{"formula": "SiGe₃C₄", "sg": "No. 215", "case": "-1% uniaxial strain parallel to [001]", "xc": "r²SCAN+D3(BJ)", "volume [Å³ per atom]": 11.3}
{"formula": "Na3SI", "sg": "R3m", "xc": "HSE06", "remark": "doubtful: it includes the strain energy of another functional's geometry", "energy relative to the Pm-3m structure [meV/atom]": -0.04}
{"formula": "α-quartz SiO₂", "sg": "No. 152", "case": "under biaxial strain of -0.5% in the (0001) plane", "xc": "r²SCAN+rVV10", "mean electron mass [electron masses]": 0.49, "measured": "SiO2 (amorphous): electron mass = 0.5 m_e (film, tunnelling effective mass, thermally grown thin oxide, Fowler-Nordheim tunnelling)"}
{"formula": "Cd₃O₂Se", "sg": "No. 164", "xc": "PBEsol", "calculated band gap [eV]": 0.00}
{"formula": "hcp Ni", "sg": "No. 194", "case": "(112̄0) biaxial strain, ε_∥ = -2.4%, ε_⊥ = 0", "xc": "PBE", "net moment [μB per atom]": 0.62, "measured": "unstrained Ni (Fm-3m): saturation moment per atom = 0.6 μB (bulk)"}
{"formula": "InGa₄AlN₆", "sg": "No. 8", "case": "uniaxially strained by +2% along [100], zero transverse strain", "xc": "LDA", "energy relative to the unstrained cell [meV/atom]": 4.630, "uniaxial stress, positive in tension [GPa]": 6.572}
{"formula": "D022 VAl₃", "sg": "No. 139", "xc": "PBEsol+SOC", "volume [Å³ per atom]": 14.4}
{"formula": "Ag₃In₃SnSb", "sg": "No. 6", "xc": "PET-OMAD-S (machine-learned potential)", "lowest optical phonon at the zone centre (negative if imaginary) [cm⁻¹]": 41.88}
{"formula": "cubic VN", "xc": "GFN1-xTB (tight binding)", "volume [Å³ per atom]": 8.3, "measured": "volume = 8.77 Å³/atom (diffraction)"}
{"formula": "HfNb", "sg": "No. 11", "xc": "PET-OMat-S (machine-learned potential)", "lowest optical phonon at the zone centre (negative if imaginary) [cm⁻¹]": 67.00}
{"formula": "Ag₃SI", "sg": "No. 155", "xc": "PBE", "energy of formation [eV per atom]": -0.12}
{"formula": "ScGaO₃", "sg": "No. 161", "case": "fixed ScAlO₃ cell", "xc": "HSE06", "calculated smallest direct gap [eV]": 6.327}
{"formula": "Fe3Co10Pt", "sg": "P3m1", "case": "+1% biaxial strain in the (0001) plane", "xc": "EAM (force field)", "energy relative to the unstrained cell [meV/atom]": 2.078, "mean in-plane stress, positive in tension [GPa]": 2.848}
{"formula": "hexagonal BN", "case": "P = 1.5 GPa", "xc": "r²SCAN+rVV10", "volume [Å³ per atom]": 8.6, "measured": "BN (P63/mmc) at ambient pressure: volume = 9.04 Å³/atom (diffraction)"}
{"formula": "Hf₃ZrO₈", "sg": "No. 25", "case": "+0.5% uniaxial strain parallel to [001]", "xc": "LDA", "longest distance from Zr to its first shell of neighbours [Å]": 2.341, "mean transverse strain [%]": -0.059}
{"formula": "WMo₃N₄", "sg": "No. 164", "xc": "PET-OMAD-S (machine-learned potential)", "shear modulus (Hill average) [GPa]": 180.8, "Young's modulus (Hill average) [GPa]": 463.2, "elastic constant C11 [GPa]": 539.0, "elastic constant C12 [GPa]": 235.1, "elastic constant C13 [GPa]": 241.6, "elastic constant C33 [GPa]": 668.2}